Simulation summary

1. GeSeTe in P2_1/m, #11, ultrathin sheet, 2-layer stack: r²SCAN D(E) averaged from about 0.2 eV below to about 0.2 eV above E_F 0.043 states/eV per atom
2. In2Ti5 in C2/m, #12, V_Ti^× center (site 2 of 3), 28-atom supercell: r²SCAN mean outward displacement of first-shell atoms from the defect site -0.005 angstrom, maximum host-atom displacement 0.133 angstrom
3. TiBr2, sheet: HSE calculated maximum gap around the Fermi energy 0.746 eV, calculated gap between the highest occupied and lowest unoccupied levels 0.746 eV
4. Cd3HgS7Zn3 in R3m, #160, F_i^× center, 42-atom host supercell, chemical potentials taken from the elemental phases: HSE (remark: doubtful: it includes the strain energy of another functional's geometry) formation enthalpy -1.07 eV
5. Ag2Mg4Sr(001) surface in P4_2/mnm, #136, 4.6 Å thick film: r²SCAN ⟨d_NN⟩ 2.829 angstrom, slab thickness d between the centres of the outermost atoms 2.353 angstrom, shortest interatomic distance 2.753 angstrom
6. AgLa3S7Sn in P6_3, #173, Cl_S center (site 2 of 3), sublattice concentration 1/14: HSE lattice constant a 10.46 angstrom, length of lattice vector c 6.076 angstrom, average nearest-neighbor distance at the doped site 2.888 angstrom, relative change in mean atomic volume 0.530 %
7. Au4Cu5Ni in P4/mmm, #123: GGA-PBEsol formation energy from the elements -0.03 eV per atom
8. InSn2(001) surface in I4/mmm, #139, 7.4 Å thick film: WC surface energy σ 0.54 J m⁻²
9. Cd2HgSeTe2 in Cm, #8, Cd_Hg^× center, 36-atom host supercell, chemical potentials taken from the elemental phases: HSE (remark: doubtful: it includes the strain energy of another functional's geometry) formation enthalpy -0.71 eV
10. SnPt3S8 in P-3m1: r2SCAN+D3(BJ)-ATM+SOC calculated bandgap 1.20 eV
11. La2O2Sn3Y4(101) surface in I4/mmm, #139, 13.7 Å thick film: vdW-DF2 calculated bandgap 0.00 eV
12. SiP (silicon monophosphide) in Pnnm, #58: HSE cell volume per atom 20.4 Å³/atom [lab value: SiP (Cmc21): volume = 20.64 Å³/atom (293 K, diffraction)]
13. C2CrMo in P6_3/mmc, #194: r²SCAN formation energy from the elements 0.03 eV per atom
14. GaI4Na3(100) surface in I4/mmm, #139, 9.6 Å thick film: HSE calculated minimum direct energy gap 3.149 eV
15. InAlAsSb in P3m1, (11-20) surface, 4.3 Å film: r²SCAN surface energy σ 0.42 J m⁻²
16. Ga7P6As in R3m, Ge substituting for Ga (site 6 of 7), 1 in 21: GGA-PBEsol (remark: doubtful: it relaxed to a cell whose proportions differ from the given one's by over 8%) total spin moment m_s of the cell 0.240 μB, maximum spin magnetic moment on a single atom 0.035 μB